ordered Cd0.25Zn0.75S0.25Te0.75 (Amm2) | HSE | energy of formation: -0.65 eV per atom
Hf4AlP (I422) | r²SCAN+SOC (remark: doubtful: it includes the strain energy of another functional's geometry) | energy of formation: -0.76 eV per atom
Cu2GaBSe3S (Pm) | r²SCAN | energy of formation: -0.38 eV per atom
Li2MgCoF6 (R3) | GGA-PBEsol | energy of formation: -2.71 eV per atom
Zr3PtNi2Zn3 (P-62m) | r²SCAN | energy of formation: -0.58 eV per atom
Ca2AlF8 (C2/m) | r²SCAN | energy of formation: -3.65 eV per atom
Y5Cu4Al (P4/mmm) | SG4 (remark: doubtful: it includes the strain energy of another functional's geometry) | energy of formation: -0.25 eV per atom
PtAg3 (P-6m2) | DFT-LDA (remark: doubtful: it includes the strain energy of another functional's geometry) | energy of formation: 0.01 eV per atom
Rb2CuAuBr6 (I4/mmm) | DFT-LDA (remark: doubtful: it includes the strain energy of another functional's geometry) | energy of formation: -1.10 eV per atom
Ta2RuNiSn2 (I-42d) | HSE | energy of formation: -0.36 eV per atom
SrCu2SiS4 (I-42m) | r²SCAN | energy of formation: -1.05 eV per atom
Au2GeO3 (Cc) | TM (remark: doubtful: it includes the strain energy of another functional's geometry) | energy of formation: -0.59 eV per atom
ordered CuTe0.375Se0.125S0.5 (P1) | r²SCAN | energy of formation: -0.08 eV per atom
V2RhGa (I4/mmm) | r²SCAN | energy of formation: -0.46 eV per atom
CaTaNO2 (Pmc21) | DFT-LDA (remark: doubtful: it includes the strain energy of another functional's geometry) | energy of formation: -2.78 eV per atom
Zr3NbS8 (R-3m), two-dimensional crystal, number of layers: 1 | HSE (remark: doubtful: it includes the strain energy of another functional's geometry) | energy of formation: -1.54 eV per atom
ordered Ga0.2Sc0.4Al0.4N (C2/m) | WC (remark: doubtful: it includes the strain energy of another functional's geometry) | energy of formation: -1.33 eV per atom
Y2NiGe (P21/m) | r²SCAN+rVV10 | energy of formation: -0.75 eV per atom
In3SeF7 (P3m1), sheet, 1 layer | DFT-LDA (remark: doubtful: it includes the strain energy of another functional's geometry) | energy of formation: -2.23 eV per atom
Li3TaNb2Co3Al3 (Cc) | r²SCAN | energy of formation: -0.15 eV per atom
Hf2Ir (Fd-3m) | PET-OMAD-S (machine-learned potential) | energy of formation: -0.68 eV per atom
In3AsS3 (Cm) | DFT-LDA (remark: doubtful: it includes the strain energy of another functional's geometry) | energy of formation: -0.46 eV per atom
Ge6SnSe8 (R-3), two-dimensional crystal, number of layers: 1 | SOGGA (remark: doubtful: it includes the strain energy of another functional's geometry) | energy of formation: -0.15 eV per atom
FeCo3 (R-3m) | SevenNet-0 (machine-learned potential) | energy of formation: 0.10 eV per atom
LuCuO3 (Pnma) | MACE-MPA-0 (machine-learned potential) | energy of formation: -2.22 eV per atom
RbPO3 (P21/c) | GGA-PBEsol | energy of formation: -2.33 eV per atom [experimental value: formation enthalpy = -1237 kJ/mol, or -2.565 eV/atom (298.15 K, National Bureau of Standards evaluation of decomposition pressures)]
Ta2WVS8 (Pmm2) | rVV10 | energy of formation: -1.04 eV per atom
Y6Cu6TeSe2 (P-62m) | PET-OMAD-S (machine-learned potential) | energy of formation: -0.80 eV per atom
HfTiSnS6 (Cm), two-dimensional crystal, number of layers: 1 | rVV10 | energy of formation: -1.08 eV per atom
Mg2Ge (P-62m) | r²SCAN | energy of formation: -0.25 eV per atom [experimental value: Mg2Ge (Fm-3m): formation enthalpy = -115 kJ/mol, or -0.3973 eV/atom (298 K, derived from thermodynamic data)]
Pb3ZnSTe3 (Amm2) | r²SCAN | energy of formation: -0.49 eV per atom
K2Pb2AsSb (P3m1) | r²SCAN | energy of formation: -0.45 eV per atom